DFT results

According to MACE-MPA-0 (machine-learned potential), Sc$_2$Co$_2$MnRuGe$_4$ in #21 (remark: not the ground state) has a formation energy of -0.47 eV/atom.

According to DFT-r2SCAN, Zr$_2$Ti$_2$PbGa in #107 has a density of 7.576 g/cm³, a mean distance to the nearest neighbour of 2.812 Å, a lattice constant a of 3.967 Å, a lattice constant c of 15.46 Å and a mean distance from the Ga site to its 9 nearest neighbours of 2.817 Å.

At the HSE12s level, MgZrZn in #129 (under biaxial strain of +3.6% in the (001) plane) shows a lowest optical phonon at the zone centre (negative if imaginary) of 95.06 cm⁻¹.

At the DFT-PBEsol level, boron nitride (BN) in #216 (uniaxial strain ε = +3.6% along [001]) shows an energy relative to the unstrained cell of 16.43 meV/atom and a uniaxial stress, positive in tension of 26.18 GPa.

According to DFT-r2SCAN, TiPdCuIn in #216 has a density of states within about 0.2 eV of the Fermi level of 0.487 states/eV per atom, a mean Fermi velocity of 3.563 10⁵ m/s, a Drude plasma energy (mean over directions) of 3.306 eV and a resistivity times mean free path, ρλ (mean over directions) of 17.40 10⁻¹⁶ Ω m².

At the DFT (LDA) level, MgPb4Se5 in Immm (remark: doubtful: it includes the strain energy of another functional's geometry) shows a formation energy of -0.64 eV/atom.

According to DFT-r2SCAN, Y$_4$PSb$_3$ in #65 has a formation energy of -1.48 eV/atom.

At the DFT-r2SCAN level, ScZrTi2P2 in I4mm shows a resistivity at 300 K of 31.3 μΩ cm.

At the DFT-r2SCAN level, La2GaFeO6 in R-3 (remark: not the ground state; without LO-TO splitting) shows a highest zone-center phonon of 701 cm-1.

According to r²SCAN+rVV10, CdMnSn in #129 (remark: not the ground state) has a magnetic moment of 0.00 μB/atom.

According to DFT (LDA), HfTiCSb in #186 has a density of states within about 0.2 eV of the Fermi level of 0.568 states/eV per atom.

At the DFT-PBEsol level, Rb2LiIrBr6 in P-3m1 shows an elastic constant C33 of 21.24 GPa, an elastic constant C44 of 1.55 GPa, a Poisson's ratio (Hill average) of 0.322, a longitudinal speed of sound in a polycrystal of 1.931 km/s, a transverse speed of sound in a polycrystal of 0.989 km/s and an elastic Debye temperature of 106.7 K.

According to PET-OMat-S (machine-learned potential), Ni$_3$Ge in #194 (uniaxial strain ε = -2.4% along [1$\bar{1}$00]) has a lowest optical phonon at the zone centre (negative if imaginary) of 51.44 cm⁻¹.

At the OFR2 level, MgHfPdIn in #216 shows a volume of 18.6 Å³/atom.

At the DFT-HSE06 level, chalcopyrite CdSnAs2 in I-42d (+0.8% biaxial strain in the (110) plane) shows a volume of 28.6 Å³/atom.

At the DFT-PBEsol level, T2-MgAl$_2$C$_2$ shows a shear modulus (Hill average) of 95.16 GPa, a Young's modulus (Hill average) of 232.4 GPa, an elastic constant C11 of 338.4 GPa, an elastic constant C12 of 90.83 GPa and an elastic constant C13 of 48.81 GPa.

According to PBEsol+D3(BJ), MgHgO2 in C2/c has a hole mass (harmonic mean over directions) of 1.087 m_e.

At the PET-MAD-S 1.6 (machine-learned potential) level, SnGeSi$_8$ in #160 shows an elastic constant C44 of 41.91 GPa, a Poisson's ratio (Hill average) of 0.249, a Vickers hardness (empirical estimate) of 7.142 GPa, a longitudinal speed of sound in a polycrystal of 6.669 km/s, a transverse speed of sound in a polycrystal of 3.855 km/s and an elastic Debye temperature of 456.7 K.

At the DFT-HSE06 level, Na$_3$SbS$_2$Se$_2$ in #42 shows a formation energy of -0.85 eV/atom.

At the MACE-MPA-0 (machine-learned potential) level, AlTaO4 in Cmmm shows a volume of 10.6 Å³/atom. Measurements on AlTaO4 (C2/m) find a volume of 11.73 Å³/atom (diffraction).

At the DFT-PBEsol level, Lu2SiS in R-3m (on the lattice of Sc2SiS) shows a lowest optical phonon at the zone centre (negative if imaginary) of 120.7 cm⁻¹.

According to MACE-MPA-0 (machine-learned potential), MgAl2HfO6 in R3 has a bulk modulus of 168 GPa.

According to WC+SOC, LaAgAu$_2$ in #139 has a calculated band gap of 0.00 eV.

At the DFT-HSE06 level, Mn$_2$CdSi in #123 shows a magnetic moment of 2.06 μB/atom.